First-principles data

Calculations on alpha-elemental tin in Fd-3m (-1.5% isotropic strain within the (001) plane) with GFN1-xTB (tight binding) (remark: without LO-TO splitting) yield a highest zone-center phonon frequency of 219 cm-1. Experiment gives Sn (diamond cubic (alpha-Sn), Fd-3m) a highest zone-centre phonon of 198 cm⁻¹ (film, 300 K, Raman spectroscopy).